Calculated properties

OFR2 predicts that Pd<sub>3</sub>In (Pm-3m, #221) (ε<sub>biax</sub> = +1.5% in the (111) plane) has a mean atomic volume of 16.0 Å^3/atom.

MACE-MPA-0 (machine-learned potential) gives In3AlAsSb3 (R3m) (remark: without LO-TO splitting) a highest optical phonon frequency at Γ of 291 1/cm.

As measured, ScCl3 (R-3) has a volume of 26.11 Å³/atom (293 K, diffraction). r²SCAN gives ScCl3 (Pm-3m) a mean atomic volume of 30.6 Å^3/atom.

HSE06 gives RbYSe<sub>2</sub> (R-3m, #166) (lattice fixed to that of RbScSe<sub>2</sub>) a computed bandgap energy of 2.44 eV.

r²SCAN gives InAl<sub>6</sub>P<sub>7</sub> (Imm2, #44) an E<sub>f</sub> of -0.69 eV atom⁻¹.

r²SCAN+D3(BJ)+SOC gives MoSiSb (I4mm) an average DOS within approximately ±0.2 eV of the Fermi level of 0.457 states/eV per atom and an avg. Fermi velocity v<sub>F</sub> of 6.601 10⁵ m/s.

LDA predicts that BeGeN<sub>2</sub> (I-42d, #122) has a hole effective mass (harmonic mean over directions) of 0.527 m₀.

PBEsol predicts that Co<sub>3</sub>PtN (Pm-3m, #221) (ε<sub>biax</sub> = +1% in the (001) plane) has a magnetic moment of 1.00 Bohr magnetons per atom.

MS-PBEl gives ZrTiO<sub>4</sub> (C2, #5) (ε<sub>biax</sub> = +3% in the (001) plane) a mean atomic volume of 13.5 Å^3/atom.

r²SCAN gives Y2HfTi3Ir4 (C222) (+0.8% uniaxial strain along [100]) a longest Hf bond length in the first coordination shell of 2.616 angstrom and an average transverse strain of -0.253 %.

PBEsol predicts that LiSrAs (P6<sub>3</sub>/mmc, #194) has a computed bandgap energy of 1.07 eV.

PET-OMAD-S (machine-learned potential) gives LiZrRhGe (F-43m, #216) a v<sub>L</sub> (polycrystal) of 5.296 km s⁻¹, a polycrystalline transverse sound velocity of 2.700 km s⁻¹ and a θ<sub>D</sub>^el of 366.5 K.

HSE06 predicts that MoNbNi (Ima2, #46) has an average DOS within approximately ±0.2 eV of the Fermi level of 0.582 states/eV per atom.

HSE06 gives Ta<sub>2</sub>W<sub>3</sub>Mn (R-3m, #166) (remark: doubtful) a frequency of the lowest Γ-point optical mode (negative values denote imaginary frequencies) of 120.7 1/cm.

HISS predicts that TaNb<sub>2</sub>Mn (Immm, #71) has a mean atomic volume of 16.1 Å^3/atom.

LDA predicts that Ni<sub>2</sub>Cd<sub>3</sub> (P-3m1, #164) has an average DOS within approximately ±0.2 eV of the Fermi level of 0.541 states/eV per atom.